DFT-HSE06 run on Cr2CuO4 [I41/amd] finished: largest atomic moment = 2.48 μB, magnetisation = 1.14 T; vs experiment: ordered moment 2.61 μB (for Cr, the total of its ferrimagnetic and antiferromagnetic components, at 2 K, by neutron diffraction, on a powder), saturation moment per atom 0.071 μB (tetragonal spinel (c/a < 1), approximate)
DFT-r2SCAN run on Mn2ThGe2 [I4/mmm] finished: largest atomic moment = 3.60 μB, magnetisation = 0.00 T, size of the spin polarisation at Fermi level = 0.00 %, lead of parallel spins over the best other order = -135 meV per magnetic atom; vs experiment: Mn2ThGe2 (phase not stated): ordered moment 1.8 μB (for Mn, 80 K, approximate, common to the compound series, neutron diffraction)
DFT-r2SCAN run on TiFeCoSi [F-43m] finished: largest atomic moment = 1.18 μB, magnetisation = 0.00 T, size of the spin polarisation at Fermi level = 0.00 %, lead of parallel spins over the best other order = -32 meV per magnetic atom; vs experiment: saturation moment per atom 0.3108 μB (magnetometry)
DFT-r2SCAN run on Mn6C [Cmcm] (remark: the magnetic order is undecided) finished: largest atomic moment = 3.84 μB, magnetisation = 0.05 T, size of the spin polarisation at Fermi level = 8 %
DFT-r2SCAN run on Sn2GaCo3 [P6/mmm] finished: largest atomic moment = 1.18 μB, magnetisation = 0.00 T, size of the spin polarisation at Fermi level = 0.00 %, lead of parallel spins over the best other order = -28 meV per magnetic atom
DFT-r2SCAN run on Zn6Mo [Fm-3m] finished: largest atomic moment = 0.15 μB, magnetisation = 0.02 T, size of the spin polarisation at Fermi level = 72 %, lead of parallel spins over the best other order = 4 meV per magnetic atom
r2SCAN+U run on Li2MnGeO4 [Pmn21] finished: largest atomic moment = 4.07 μB, magnetisation = 0.00 T, lead of parallel spins over the best other order = -4 meV per magnetic atom
DFT-r2SCAN run on Ba4AsS2 [Cmcm] (remark: the magnetic order is undecided) finished: largest atomic moment = 0.08 μB, magnetisation = 0.04 T, size of the spin polarisation at Fermi level = 51 %
r2SCAN+rVV10 run on double perovskite RuDySr2O6 (remark: 4f moments left out) finished: largest atomic moment = 1.60 μB, magnetisation = 0.00 T, lead of parallel spins over the best other order = -38 meV per magnetic atom; vs experiment: ordered moment 4.92 μB (monoclinic B-site ordered double perovskite, for Dy, 3.5 K, neutron powder diffraction)
DFT-r2SCAN run on Nb3CoS6 [P6322] finished: largest atomic moment = 2.09 μB, magnetisation = 0.00 T, size of the spin polarisation at Fermi level = 0.00 %, lead of parallel spins over the best other order = -10 meV per magnetic atom; vs experiment: ordered moment 1.96 μB (single crystal, for Co, single-crystal neutron diffraction)
DFT-r2SCAN run on Sn2MnY [Pbam] finished: largest atomic moment = 3.95 μB, magnetisation = 0.47 T, size of the spin polarisation at Fermi level = 9 %, lead of parallel spins over the best other order = 5.7 meV per magnetic atom
DFT-r2SCAN run on WTaO5 [C2/c] finished: largest atomic moment = 0.37 μB, magnetisation = 0.00 T, lead of parallel spins over the best other order = -22 meV per magnetic atom
DFT-PBEsol run on low-temperature Al11Mn4 (remark: the magnetic order is undecided) finished: largest atomic moment = 0.75 μB, magnetisation = 0.00 T, size of the spin polarisation at Fermi level = 0.00 %, lead of parallel spins over the best other order = -1 meV per magnetic atom
DFT-r2SCAN run on Co2FeMn [P4/mmm] finished: largest atomic moment = 3.12 μB, magnetisation = 2.30 T, size of the spin polarisation at Fermi level = 51 %, lead of parallel spins over the best other order = 191 meV per magnetic atom
DFT-HSE06 run on Cu2FeO5B ludwigite finished: largest atomic moment = 4.05 μB, magnetisation = 0.00 T, lead of parallel spins over the best other order = -29 meV per magnetic atom
DFT-r2SCAN run on CoFeCa2B2 [P-4m2] (remark: the magnetic order is undecided) finished: largest atomic moment = 1.02 μB, magnetisation = 0.00 T, size of the spin polarisation at Fermi level = 0.00 %, lead of parallel spins over the best other order = -4 meV per magnetic atom
DFT-r2SCAN run on Fe6SiB2 [Immm] finished: largest atomic moment = 2.53 μB, magnetisation = 1.76 T, size of the spin polarisation at Fermi level = 39 %, lead of parallel spins over the best other order = 95 meV per magnetic atom
r2SCAN+U run on V3CaO6 [P21/c] finished: largest atomic moment = 1.49 μB, magnetisation = 0.54 T, lead of parallel spins over the best other order = 5 meV per magnetic atom
DFT-r2SCAN run on MnCo5 [Cmmm] finished: largest atomic moment = 3.32 μB, magnetisation = 2.20 T, size of the spin polarisation at Fermi level = 63 %, lead of parallel spins over the best other order = 180.6 meV per magnetic atom
DFT-r2SCAN run on PdMnAs [Pnma] finished: largest atomic moment = 4.08 μB, magnetisation = 0.97 T, size of the spin polarisation at Fermi level = 89 %, lead of parallel spins over the best other order = 36 meV per magnetic atom
DFT-r2SCAN run on Sc2Fe [P-1] (remark: the magnetic order is undecided) finished: largest atomic moment = 2.31 μB, magnetisation = 0.00 T, size of the spin polarisation at Fermi level = 0.00 %, lead of parallel spins over the best other order = -4 meV per magnetic atom
DFT-HSE06 run on MnSb2O6 [P-31m] finished: largest atomic moment = 4.39 μB, magnetisation = 0.00 T, lead of parallel spins over the best other order = -3 meV per magnetic atom; vs experiment: saturation moment per atom 0.5444 μB (powder, in a saturating field, 2.4 K, pulsed-field magnetisation up to 25 T); MnSb2O6 (P321): ordered moment 4.12 μB (for Mn, 6 K, neutron powder diffraction)
DFT-r2SCAN run on orthorhombic CoLa2O4 finished: largest atomic moment = 2.38 μB, magnetisation = 0.00 T, lead of parallel spins over the best other order = -101 meV per magnetic atom; vs experiment: ordered moment 2.9 μB (for Co)
DFT-r2SCAN run on ZrTiTe3 [P21/m] (remark: the magnetic order is undecided) finished: largest atomic moment = 0.84 μB, magnetisation = 0.00 T, size of the spin polarisation at Fermi level = 0.00 %, lead of parallel spins over the best other order = -5 meV per magnetic atom